[r²SCAN+rVV10] Sr2AlGeAs (space group P21/m): V/N = 29.3 Å³/atom
[r²SCAN] Zr6MoBi2 (space group P-62m): V/N = 22.9 Å³/atom
[r²SCAN] CsMnTiS3 (space group P-1): V/N = 24.1 Å³/atom
[r²SCAN] Pd2Pt3B2 (space group C2/m): V/N = 13.0 Å³/atom
[r²SCAN] Gd2(BO3)F3 (space group P21/c): V/N = 11.8 Å³/atom [expt.: volume = 11.89 Å³/atom (diffraction)]
[r²SCAN] Y2MoO6 (space group P42/mnm): V/N = 13.5 Å³/atom [expt.: Y2MoO6 (C2/c): volume = 12.70 Å³/atom (diffraction)]
[r²SCAN] Yb5Sn3 (space group P63/mcm): V/N = 30.1 Å³/atom
[r²SCAN] ordered VRuSb0.5As0.5 (space group Pm): V/N = 17.0 Å³/atom
[r²SCAN+U] MnP4O12 (space group P21): V/N = 13.9 Å³/atom
[r²SCAN] Mg3Ga4Al2 (space group C2/m): V/N = 19.4 Å³/atom
[r²SCAN+rVV10] Rb2Ca2US6 (space group C2/m): V/N = 29.2 Å³/atom
[r²SCAN+U] lammerite (Cu3(AsO4)2) (space group P21/c): V/N = 11.4 Å³/atom [expt.: volume = 11.37 Å³/atom (diffraction)]
[r²SCAN] Ca3Pt3Si (space group C2/m): V/N = 21.6 Å³/atom
[r²SCAN] LaPdCuAu (space group R3m): V/N = 20.8 Å³/atom
[r²SCAN] Tb4Co2C3 (space group P2/m): V/N = 17.9 Å³/atom
[r²SCAN] Sc6Rh5Pt (space group Cmmm): V/N = 16.7 Å³/atom
[r²SCAN+U] Zn2Cr3O8 (space group P63mc): V/N = 10.4 Å³/atom
[r²SCAN] Ti2Ge (space group Pnma): V/N = 15.9 Å³/atom
[r²SCAN+rVV10] ordered Cd0.5Zn0.5Te (space group P3m1): V/N = 31.3 Å³/atom
[r²SCAN+U] RaMnF5 (space group P212121): V/N = 15.0 Å³/atom
[r²SCAN+U] Sr4LaMn5O13 (space group P2/m): V/N = 12.5 Å³/atom
[r²SCAN] Nb4Rh3Pt2 (space group C2/m): V/N = 15.7 Å³/atom
[r²SCAN+rVV10] Tl4InBr7 (space group C2/m): V/N = 34.2 Å³/atom
[r²SCAN] Y2IrGe6 (space group Cmce): V/N = 19.8 Å³/atom
[r²SCAN] SrZnIn3 (space group I4mm): V/N = 25.9 Å³/atom
[r²SCAN] FePt2Zn (space group Pmmm): V/N = 14.1 Å³/atom
[r²SCAN] Na2Ca2F7 (space group P-4m2): V/N = 13.7 Å³/atom
[r²SCAN+rVV10] BaGa2Te2S2 (space group Cccm): V/N = 30.9 Å³/atom
[r²SCAN] CaNi3B2 (space group P6422): V/N = 10.7 Å³/atom
[r²SCAN+U] FeTi3Sb2(PO4)6 (space group R3): V/N = 13.4 Å³/atom
[r²SCAN] Ag14ZnIn (space group Amm2): V/N = 17.4 Å³/atom
[r²SCAN] Sr2Pt3GeSi4 (space group P-4m2): V/N = 18.6 Å³/atom